ErPt3Al5 (Pnma): theory against experiment

Volume
- calculated, r2SCAN: 16.86 Å³/atom
- expt.: 16.74 Å³/atom (293 K, diffraction)